First-principles data

PBEsol predicts that hexagonal CaAlAsO [P6$_{3}$mc] has a volume of 18 Å³ per atom. r2SCAN gives monoclinic Ir$_{4}$YBiO$_{12}$ [C2/m] a volume of 13 Å³ per atom. PET-OMAD-S (machine-learned potential) gives IrAl3 [Cmcm] a volume of 15 Å³ per atom. PBEsol gives monoclinic ordered Ta$_{0.5}$Nb$_{1.5}$O$_{5}$ [Pm] a volume of 17 Å³ per atom. MACE-MPA-0 (machine-learned potential) predicts that monoclinic Ti$_{4}$CN$_{3}$ [P2/c] has a volume of 10 Å³ per atom. r2SCAN gives tetragonal Au$_{2}$Ag$_{2}$SnBi [I4mm] a volume of 21 Å³ per atom. PET-OMAD-S (machine-learned potential) predicts that TaAu4 [I4/mmm] has a volume of 17 Å³ per atom. r2SCAN gives tetragonal Sc$_{4}$CPb$_{2}$ [I4/mmm] a volume of 22 Å³ per atom. MACE-MPA-0 (machine-learned potential) gives orthorhombic ZrPd$_{2}$Cu [Pmmn] a volume of 16 Å³ per atom. r²SCAN+rVV10 gives tetragonal MnAuAg [I4mm] a volume of 16 Å³ per atom. PBEsol gives triclinic ordered Sn$_{3}$Te$_{1.5}$Se$_{0.5}$S$_{2}$ [P1] a volume of 28 Å³ per atom. r2SCAN gives tetragonal YCu$_{4}$Zn$_{2}$ [I4/mmm] a volume of 14 Å³ per atom. MACE-MPA-0 (machine-learned potential) predicts that InAl2Ga2BP6 [Cm] has a volume of 20 Å³ per atom. r²SCAN+SOC gives monoclinic ordered Sc$_{0.2}$In$_{0.4}$Al$_{0.2}$Ga$_{0.2}$N [Cm] a volume of 13 Å³ per atom. LDA gives zinc blende LiCl a volume of 19 Å³ per atom. In the lab, LiCl (Fm-3m) shows a volume of 17.00 Å³/atom (diffraction). r2SCAN gives monoclinic Ca$_{4}$MgNbO$_{6}$ [C2/m] a volume of 13 Å³ per atom.